Task: estimate the r2SCAN result for AlCo2Ga in Fm-3m.
Answer: K0 202 GPa

Task: estimate the PBEsol+D3(BJ) result for HgSr in Pm-3m.
Answer: electronic DOS in a window of about ±0.2 eV centered on the Fermi energy 0.585 states/eV per atom and average electron speed at the Fermi level 6.625 10⁵ m/s

Task: estimate the PBE result for MoN2Ti in P-6m2.
Answer: atomic volume 9.8 Å3/atom

Q: What does PBEsol give for Ge3Si8Sn in P3m1 (+2.4% biaxial strain parallel to (0001), zero out-of-plane strain)?
A: The average nearest-neighbour interatomic distance is 2.426 Å, the shortest Si–neighbor distance in the first coordination shell is 2.373 Å and the longest center-to-vertex distance in the Si coordination polyhedron is 2.614 Å.

Task: estimate the EAM (force field) result for Cu5Ni3 in Cm (biaxially strained by +0.75% in the (001) plane).
Answer: atomic volume 11.7 Å3/atom

Task: estimate the PBE result for B2C3Hf2Ti3 in Cm (biaxially strained by -1% in the (010) plane).
Answer: unit cell dimension a 10.02 Å, b-axis length 4.581 Å, c-axis length 7.109 Å, theoretical density 7.999 g/cm³, average nearest-neighbour interatomic distance 2.188 Å and shortest C–neighbor distance in the first coordination shell 2.114 Å

Q: What does LDA give for AgW in Cmmm?
A: The heat of formation is 0.61 eV atom⁻¹.

Task: estimate the PBE result for BaO3Ti in Amm2 (uniaxial [100] strain of +3%).
Answer: softest optical mode frequency at q = 0 (negative if unstable) -239.8 1/cm, orientationally averaged electronic relative permittivity εr,∞ 5.854 and mean long-wavelength refractive index 2.420
In experiments on unstrained BaO3Ti (P4mm), the electronic permittivity is 5.76 (approximate, square of visible refractive index 2.4). In experiments on unstrained BaO3Ti (orthorhombic, Amm2), the refractive index is 2.395 (at 589 nm, least principal value).

Q: What does PET-MAD-S 1.6 (machine-learned potential) give for Cu2GaInO4 in P-3m1 (biaxially strained by -1% in the (10-10) plane)?
A: The atomic volume is 12.2 Å3/atom.

Task: estimate the MACE-MPA-0 (machine-learned potential) result for TaNbC2 in P-6m2.
Answer: atomic volume 13.1 Å3/atom

Task: estimate the PBEsol result for wurtzite OZn in P6_3mc (biaxially strained by +3% in the (0001) plane).
Answer: strain energy 12.39 meV/atom and average in-plane normal stress (+ tensile, − compressive) 6.005 GPa

Task: estimate the LDA result for HfSSe in P-3m1.
Answer: calculated bandgap energy 0.00 eV

Q: What does optB86b-vdW give for AlAs3In2 in P3m1 (uniaxial [11-20] strain of -3.6%)?
A: The atomic volume is 26.5 Å3/atom.

Q: What does PBEsol give for HfO6SnSr2 in Fm-3m?
A: The CBM effective mass is 0.34 m_0.

Q: What does SevenNet-0 (machine-learned potential) give for CNTaW in Cm (uniaxial [010] strain of +3%)?
A: The strain energy is 10.18 meV/atom and the tension-positive uniaxial stress is 9.803 GPa.

Q: What does SCAN give for Al2BInSb4 in P3m1 (remark: doubtful: it includes the strain energy of another functional's geometry)?
A: The heat of formation is 0.13 eV atom⁻¹.

Task: estimate the PBE result for BaCaO6Sn2 in P4/mmm.
Answer: K0 140 GPa

Q: What does PBEsol give for A15 Nb3Sn (pressure: 6 GPa)?
A: The electronic DOS in a window of about ±0.2 eV centered on the Fermi energy is 1.408 states/eV per atom.

Q: What does SCAN give for HfTaMoC3 in P-3m1?
A: The electronic DOS in a window of about ±0.4 eV centered on the Fermi energy is 0.337 states/eV per atom.

Q: What does PBEsol give for AgCsO in Cmcm (remark: doubtful)?
A: The CBM effective mass is 1.05 m_0.

Task: estimate the LDA result for AuClILi in Pmm2.
Answer: calculated direct band gap 1.067 eV

Task: estimate the r2SCAN result for NaLaPb2O6 in I-42m.
Answer: CBM effective mass 0.20 m_0

Task: estimate the PBE result for IrPtSi2 in P2_1/m (biaxially strained by +1.5% in the (001) plane).
Answer: electronic DOS in a window of about ±0.2 eV centered on the Fermi energy 0.147 states/eV per atom, strain energy 7.064 meV/atom and average in-plane normal stress (+ tensile, − compressive) 4.938 GPa

Task: estimate the HSE06 result for beta-Si3N4 in P63/m (+1.2% biaxial strain in the (0001) plane).
Answer: calculated direct band gap 6.096 eV
In the lab, unstrained Si3N4 (cubic spinel, Fd-3m) shows a band gap of 4.8 eV (powder, soft X-ray absorption and emission spectroscopy).